{"formula": "In2 S4 Se1 Sr2", "sg": "No. 164", "xc": "HSE06+D3", "volume [Å³/atom]": 26.6}
{"formula": "Ca1 O3 Sn1", "sg": "No. 140", "xc": "r2SCAN", "volume [Å³/atom]": 12.5, "experimental value": "Ca1 O3 Sn1 (Pm-3m): volume 10.97 Å³/atom (diffraction)"}